Formula; Space group; Method; Remark; Highest-frequency Γ mode without LO–TO splitting [cm-1]; experiment
Cr2S3; R-3; MACE-MPA-0 (machine-learned potential); without LO-TO splitting; 299; highest zone-centre phonon = 363.5 cm⁻¹ (powder, Raman)
rock-salt BaS; Fm-3m; AM05; without LO-TO splitting; 151; highest zone-centre phonon = 150 cm⁻¹ (infrared reflection TO mode)